{"compound": "CrAsTe", "space_group": "Pca21", "method": "DFT (r2SCAN)", "highest spin magnetic moment among all atomic sites [μ_B]": 3.124}
{"compound": "ZnCo3Te4O12", "space_group": "P-1", "method": "r2SCAN+rVV10", "remark": "not the ground state", "highest spin magnetic moment among all atomic sites [μ_B]": 2.631, "excess enthalpy over a mechanical mixture of Pnma CoTeO3 and Pnma ZnTeO3 [meV/atom]": 0.079}
{"compound": "Pb2FeBiO6", "space_group": "C2/m", "system": "(010) surface, 11.3 Å film", "method": "DFT-PBEsol", "remark": "not the ground state", "highest spin magnetic moment among all atomic sites [μ_B]": 2.084}
{"compound": "(001)-oriented MnSe2O5 surface", "space_group": "C2/c", "system": "5.1 Å thick film", "method": "DFT-PBEsol", "highest spin magnetic moment among all atomic sites [μ_B]": 4.177}
{"compound": "GdZnAsO", "space_group": "P4/nmm", "method": "PBEsol+SOC", "remark": "doubtful", "highest spin magnetic moment among all atomic sites [μ_B]": 6.720, "maximum magnitude of the site-projected orbital moment [μ_B]": 0.030}
{"compound": "tetragonal perovskite SnTiO3", "space_group": "P4mm", "system": "Sb on the Sn site, site fraction 1/8", "method": "DFT (r2SCAN)", "highest spin magnetic moment among all atomic sites [μ_B]": 0.105}
{"compound": "BaOsF6", "space_group": "R-3m", "method": "DFT (r2SCAN)", "highest spin magnetic moment among all atomic sites [μ_B]": 1.210}
{"compound": "(010)-oriented cotunnite-type manganous fluoride surface", "system": "10.5 Å thick film", "method": "N12", "remark": "not the ground state", "highest spin magnetic moment among all atomic sites [μ_B]": 4.558}
{"compound": "Cu2MnSiSe4", "space_group": "I-42m", "method": "SOGGA", "highest spin magnetic moment among all atomic sites [μ_B]": 4.200}
{"compound": "L12 Pd3Sn", "space_group": "Pm-3m", "system": "Mn substituting for Sn, 1 in 8", "method": "SOGGA", "highest spin magnetic moment among all atomic sites [μ_B]": 3.948}
{"compound": "erbium manganite (ErMnO3)", "space_group": "Pnma", "system": "(001) slab, 5.2 Å thick film", "method": "HSE12s", "highest spin magnetic moment among all atomic sites [μ_B]": 3.760}
{"compound": "Ba7F12Cl2", "space_group": "P-6", "system": "Se on the Cl site (18-fold site), site fraction 1/4", "method": "DFT (r2SCAN)", "remark": "doubtful", "highest spin magnetic moment among all atomic sites [μ_B]": 0.821}
{"compound": "potassium manganese hydride K2MnH6", "space_group": "Fm-3m", "method": "DFT-PBEsol", "highest spin magnetic moment among all atomic sites [μ_B]": 2.485}
{"compound": "rubidium nickel indium chloride RbNiInCl6", "space_group": "P312", "system": "(11-20) slab, 9.5 Å thick film", "method": "SOGGA", "highest spin magnetic moment among all atomic sites [μ_B]": 1.458}
{"compound": "Ba3In2O5Se", "space_group": "P4/mmm", "system": "Bi on the Se site, site fraction 1/4", "method": "DFT (LDA)", "remark": "doubtful: differences from other cells or methods may come from unequal k-meshes, smearings or other settings", "highest spin magnetic moment among all atomic sites [μ_B]": 0.071}
{"compound": "chromium gallium selenide CrGaSe3", "space_group": "Cmc21", "method": "sX-LDA", "remark": "doubtful: the run may have ended in a false, metastable or unconverged electronic or spin state", "highest spin magnetic moment among all atomic sites [μ_B]": 3.624}
{"compound": "Ru2CoAl3 intermetallic", "space_group": "P4/mmm", "system": "(101) slab, 8.4 Å thick film", "method": "r2SCAN+SOC", "highest spin magnetic moment among all atomic sites [μ_B]": 1.205, "maximum magnitude of the site-projected orbital moment [μ_B]": 0.057}
{"compound": "scandium rhenium oxide Sc6ReO12", "space_group": "R-3", "system": "(11-20) slab, 9.2 Å thick film", "method": "HISS", "highest spin magnetic moment among all atomic sites [μ_B]": 0.490}
{"compound": "InCrO3", "space_group": "R-3", "system": "(0001) surface, 9.4 Å film", "method": "HISS", "highest spin magnetic moment among all atomic sites [μ_B]": 2.626}
{"compound": "Co-åkermanite (Ca2CoSi2O7)", "method": "LMBJ", "highest spin magnetic moment among all atomic sites [μ_B]": 2.788, "expt.": "ordered moment 3.1 μB (for Co, give or take 0.2, at 2 K, by neutron diffraction, on a single crystal)"}
{"compound": "Ti2FeAl3", "space_group": "P63/mmc", "system": "Mn substituting for Fe, 25% Mn", "method": "DFT (r2SCAN)", "remark": "doubtful", "highest spin magnetic moment among all atomic sites [μ_B]": 2.849}
{"compound": "Zn2VO4", "space_group": "C2/m", "method": "hybrid DFT (HSE06)", "highest spin magnetic moment among all atomic sites [μ_B]": 0.886}
{"compound": "Ca2SeTe", "space_group": "P4/mmm", "system": "As on the Se site, dopant: As, 25%", "method": "r2SCAN+D3(BJ)-ATM", "remark": "doubtful: differences from other cells or methods may come from unequal k-meshes, smearings or other settings", "highest spin magnetic moment among all atomic sites [μ_B]": 0.513}
{"compound": "actinium scandium oxide AcScO3", "space_group": "Imma", "system": "Zr on the Ac site, site fraction 1/8", "method": "OFR2", "remark": "doubtful: differences from other cells or methods may come from unequal k-meshes, smearings or other settings", "highest spin magnetic moment among all atomic sites [μ_B]": 0.652}